Computed values

Compound & Symmetry & Case & Functional & Remark & Result & observed \\
\hline
magnesium mercury sulfide MgHgS₂ & I4̄2d & - & HSE06 hybrid DFT & - & computed widest band gap in the vicinity of the Fermi level 2.262 eV; computed HOMO-LUMO gap 2.262 eV & - \\
InAlSb2 & R3m & - & TASK & - & computed widest band gap in the vicinity of the Fermi level 1.248 eV; computed HOMO-LUMO gap 1.248 eV & - \\
rutile SnO₂ & - & - & r2SCANh & - & computed widest band gap in the vicinity of the Fermi level 2.799 eV; computed HOMO-LUMO gap 2.799 eV & band gap = 3.7 eV (rutile, 0 K) \\
Ba4Sn3O10 & I4/mmm & In substituting for Sn (site 1 of 2), 1 in 6 & HSE06 hybrid DFT & doubtful: a hybrid seldom loses a moment, so this one has probably kept a false state from its start & computed widest band gap in the vicinity of the Fermi level 3.151 eV; computed HOMO-LUMO gap 0.000 eV; net spin magnetic moment per cell 0.000 Bohr magnetons; max. atomic spin moment ms 0.126 Bohr magnetons & - \\
yttrium zirconium oxide Y₂ZrO₅ & C2/c & - & r2SCAN+D3(BJ)-ATM & - & computed widest band gap in the vicinity of the Fermi level 4.835 eV; computed HOMO-LUMO gap 4.835 eV & - \\
Sr3Sc2O5Te & P4/mmm & - & rSCAN & - & computed widest band gap in the vicinity of the Fermi level 2.699 eV; computed HOMO-LUMO gap 2.699 eV & - \\
chalcopyrite CuGaSe₂ & I4̄2d & copper-site rhenium, 1 in 8 & HSE06 hybrid DFT & - & computed widest band gap in the vicinity of the Fermi level 0.731 eV; computed HOMO-LUMO gap 0.093 eV & undoped CuGaSe2 (chalcopyrite, I-42d): band gap = 1.68 eV (300 K) \\
rhombohedral Sb₂Te₃ & - & antimony-site gallium, 1 in 14 & r2SCAN+D3(BJ) & - & computed widest band gap in the vicinity of the Fermi level 0.239 eV; computed HOMO-LUMO gap 0.239 eV & undoped Sb2Te3 (tetradymite, R-3m): band gap = 0.3 eV (298 K) \\
In3GaAl3P7 & Cm & neutral P vacancy (site 7 of 7), 42-atom cell & DD-r2SCANH & - & computed widest band gap in the vicinity of the Fermi level 0.372 eV; computed HOMO-LUMO gap 0.000 eV & - \\
nickel oxide NiO & R3̄m & - & DFT (PBEsol) & - & computed widest band gap in the vicinity of the Fermi level 0.727 eV; computed HOMO-LUMO gap 0.727 eV & band gap = 3.5 eV (4 K, optical reflectivity) \\
CsRbCd2Sb2 & P-3m1 & - & DD-r2SCANH & - & computed widest band gap in the vicinity of the Fermi level 0.746 eV; computed HOMO-LUMO gap 0.746 eV & - \\
lanthanum yttrium lutetium oxide LaY₂Lu₃O₉ & Cm & - & r2SCAN meta-GGA & - & computed widest band gap in the vicinity of the Fermi level 4.137 eV; computed HOMO-LUMO gap 4.137 eV & - \\